Computed values

According to r2SCAN+rVV10, orthorhombic vanadyl sulfate has a largest site-resolved magnetic moment of 0.72 μB, a net magnetization of 0.00 T and an energy change from FM to the most stable non-FM ordering of -3 meV per magnetic atom. At the r2SCAN meta-GGA level, Mn₄RuAl₅ (P4/m, tetragonal) shows a largest site-resolved magnetic moment of 3.28 μB, a net magnetization of 0.00 T, an absolute spin polarisation at the Fermi level of 0.00 % and an energy change from FM to the most stable non-FM ordering of -20 meV per magnetic atom. At the r2SCAN+U+rVV10 level, CaVSi₂O₆ (C2/c, monoclinic) shows a largest site-resolved magnetic moment of 2.21 μB, a net magnetization of 0.00 T and an energy change from FM to the most stable non-FM ordering of -78 meV per magnetic atom. According to r2SCAN meta-GGA, manganese tungstate (MnWO₄) (P2/c, monoclinic) has a largest site-resolved magnetic moment of 4.08 μB, a net magnetization of 0.00 T and an energy change from FM to the most stable non-FM ordering of -22 meV per magnetic atom. When MnWO4 (P2/c) is measured, the ordered moment is 4.6 μB (for Mn, at a low temperature, by neutron powder diffraction, on a polycrystal). At the r2SCAN+D4 level, titanium(III) oxyfluoride (TiOF) (P4/mmm, tetragonal) (remark: the magnetic order is undecided) shows a largest site-resolved magnetic moment of 0.21 μB, a net magnetization of 0.00 T, an absolute spin polarisation at the Fermi level of 0.00 % and an energy change from FM to the most stable non-FM ordering of -2 meV per magnetic atom. At the r2SCAN meta-GGA level, BaRuB (P4/nmm, tetragonal) (remark: the magnetic order is undecided) shows a largest site-resolved magnetic moment of 0.10 μB and a net magnetization of 0.11 T. At the r2SCAN meta-GGA level, Ti3Ge (I-4) (remark: the magnetic order is undecided) shows a largest site-resolved magnetic moment of 0.41 μB, a net magnetization of 0.00 T, an absolute spin polarisation at the Fermi level of 0.00 % and an energy change from FM to the most stable non-FM ordering of -3 meV per magnetic atom. At the r2SCAN+U level, RbYMnWO₆ (P2₁, monoclinic) shows a largest site-resolved magnetic moment of 4.03 μB, a net magnetization of 0.00 T and an energy change from FM to the most stable non-FM ordering of -4 meV per magnetic atom. At the r2SCAN+U level, chromium(II,III) fluoride (Cr₂F₅) (C2/c, monoclinic) shows a largest site-resolved magnetic moment of 3.06 μB, a net magnetization of 0.00 T and an energy change from FM to the most stable non-FM ordering of -9 meV per magnetic atom. Experimentally, Cr2F5 (C2/c) has an ordered moment of 3.59 μB (for Cr, the larger of two sites', assigned to Cr²⁺, at 2 K, by neutron diffraction, on a powder). According to r2SCAN meta-GGA, ErMn2Ge2 (I4/mmm) (remark: 4f moments left out) has a largest site-resolved magnetic moment of 3.48 μB, a net magnetization of 0.00 T, an absolute spin polarisation at the Fermi level of 0.00 % and an energy change from FM to the most stable non-FM ordering of -50 meV per magnetic atom. In the lab, ErMn2Ge2 (I4/mmm) shows an ordered moment of 6.81 μB (polycrystal, for Er, 1.8 K, neutron powder diffraction). At the r2SCAN+U level, MgNi₄O₅(O₂)₂ (P2/c, monoclinic) shows a largest site-resolved magnetic moment of 1.60 μB, a net magnetization of 0.53 T and an energy change from FM to the most stable non-FM ordering of 15 meV per magnetic atom. At the HSE06 hybrid DFT level, B2 samarium monotelluride (remark: 4f moments left out; the magnetic order is undecided) shows a largest site-resolved magnetic moment of 0.38 μB, a net magnetization of 0.15 T and an energy change from FM to the most stable non-FM ordering of 12.2 meV per magnetic atom. At the r2SCAN+U level, Cr₃Ta₈O₂₄ (Pmm2, orthorhombic) (remark: the magnetic order is undecided) shows a largest site-resolved magnetic moment of 2.64 μB, a net magnetization of 0.09 T, an absolute spin polarisation at the Fermi level of 1 % and an energy change from FM to the most stable non-FM ordering of -6 meV per magnetic atom. At the r2SCAN meta-GGA level, A15 Zr₃Sn (Pm-3n, cubic) shows a largest site-resolved magnetic moment of 0.17 μB, a net magnetization of 0.13 T, an absolute spin polarisation at the Fermi level of 17 % and an energy change from FM to the most stable non-FM ordering of 7 meV per magnetic atom. At the r2SCAN meta-GGA level, Fe₆Ga₂B (Fm-3m, cubic) shows a largest site-resolved magnetic moment of 2.46 μB, a net magnetization of 1.61 T, an absolute spin polarisation at the Fermi level of 60 % and an energy change from FM to the most stable non-FM ordering of 126 meV per magnetic atom. At the r2SCAN meta-GGA level, Fe3B2 (Cmmm) shows a largest site-resolved magnetic moment of 2.86 μB, a net magnetization of 1.87 T, an absolute spin polarisation at the Fermi level of 10 % and an energy change from FM to the most stable non-FM ordering of 28 meV per magnetic atom. At the r2SCAN meta-GGA level, Sc₂Mo (I4/mmm, tetragonal) shows a largest site-resolved magnetic moment of 0.65 μB, a net magnetization of 0.00 T, an absolute spin polarisation at the Fermi level of 0.00 % and an energy change from FM to the most stable non-FM ordering of -20.2 meV per magnetic atom. At the r2SCAN meta-GGA level, Y₄NiGa₃ (Pmm2, orthorhombic) shows a largest site-resolved magnetic moment of 0.11 μB, a net magnetization of 0.02 T, an absolute spin polarisation at the Fermi level of 1 % and an energy change from FM to the most stable non-FM ordering of 6 meV per magnetic atom. According to r2SCAN meta-GGA, ThFe5 (P6/mmm) has a largest site-resolved magnetic moment of 2.69 μB, a net magnetization of 1.48 T, an absolute spin polarisation at the Fermi level of 59 % and an energy change from FM to the most stable non-FM ordering of 132 meV per magnetic atom. According to r2SCAN meta-GGA, Mg2Co3Si (P63/mmc) has a largest site-resolved magnetic moment of 1.64 μB, a net magnetization of 0.00 T, an absolute spin polarisation at the Fermi level of 0.00 % and an energy change from FM to the most stable non-FM ordering of -17 meV per magnetic atom. At the HSE06 hybrid DFT level, Ti₂VO₅ (C2/c, monoclinic) shows a largest site-resolved magnetic moment of 2.07 μB, a net magnetization of 0.00 T and an energy change from FM to the most stable non-FM ordering of -15 meV per magnetic atom. At the r2SCAN+rVV10 level, Fe5Ir3 (Cmmm) shows a largest site-resolved magnetic moment of 3.28 μB, a net magnetization of 2.06 T, an absolute spin polarisation at the Fermi level of 39 % and an energy change from FM to the most stable non-FM ordering of 111 meV per magnetic atom. According to r2SCAN meta-GGA, Zr₅CuIn₃ (P-62m, hexagonal) has a largest site-resolved magnetic moment of 0.26 μB, a net magnetization of 0.00 T, an absolute spin polarisation at the Fermi level of 0.00 % and an energy change from FM to the most stable non-FM ordering of -12 meV per magnetic atom. At the r2SCAN meta-GGA level, EuIr₂Si₂ (I4/mmm, tetragonal) (remark: the magnetic order is undecided) shows a largest site-resolved magnetic moment of 6.68 μB, a net magnetization of 0.00 T, an absolute spin polarisation at the Fermi level of 0.00 % and an energy change from FM to the most stable non-FM ordering of -1 meV per magnetic atom. According to r2SCAN+U, Ca₂Fe₇O₁₁ (C2/m, monoclinic) has a largest site-resolved magnetic moment of 3.88 μB, a net magnetization of 0.00 T and an energy change from FM to the most stable non-FM ordering of -89 meV per magnetic atom. According to r2SCAN meta-GGA, Cr₂TiTe₄ (C2/m, monoclinic) has a largest site-resolved magnetic moment of 3.40 μB, a net magnetization of 0.52 T, an absolute spin polarisation at the Fermi level of 100 % and an energy change from FM to the most stable non-FM ordering of 30 meV per magnetic atom. According to r2SCAN+U, AlMoO₄ (Cmmm, orthorhombic) has a largest site-resolved magnetic moment of 0.52 μB, a net magnetization of 0.00 T and an energy change from FM to the most stable non-FM ordering of -46 meV per magnetic atom. At the r2SCAN meta-GGA level, La4Cu (C2/m) shows a largest site-resolved magnetic moment of 0.14 μB, a net magnetization of 0.00 T, an absolute spin polarisation at the Fermi level of 0.00 % and an energy change from FM to the most stable non-FM ordering of -12 meV per magnetic atom. At the r2SCAN+U+rVV10 level, CuMn₃Br₈ (C2/m, monoclinic) (remark: the magnetic order is undecided) shows a largest site-resolved magnetic moment of 4.55 μB, a net magnetization of 0.15 T and an energy change from FM to the most stable non-FM ordering of -4 meV per magnetic atom. At the r2SCAN meta-GGA level, Sm₅Zn (Cmcm, orthorhombic) (remark: 4f moments left out) shows a largest site-resolved magnetic moment of 0.10 μB, a net magnetization of 0.00 T, an absolute spin polarisation at the Fermi level of 0.00 % and an energy change from FM to the most stable non-FM ordering of -9 meV per magnetic atom. According to r2SCAN meta-GGA, Nb₄Fe₄Si₇ (I4/mmm, tetragonal) has a largest site-resolved magnetic moment of 1.62 μB, a net magnetization of 0.00 T, an absolute spin polarisation at the Fermi level of 0.00 % and an energy change from FM to the most stable non-FM ordering of -23 meV per magnetic atom. According to r2SCAN meta-GGA, MnPd₂ (Pnma, orthorhombic) has a largest site-resolved magnetic moment of 4.16 μB, a net magnetization of 0.00 T, an absolute spin polarisation at the Fermi level of 0.00 % and an energy change from FM to the most stable non-FM ordering of -88 meV per magnetic atom. As measured, MnPd2 (Pnma) has an ordered moment of 4 μB (orthorhombic, powder, for Mn, sample with 32 at% Mn, neutron diffraction).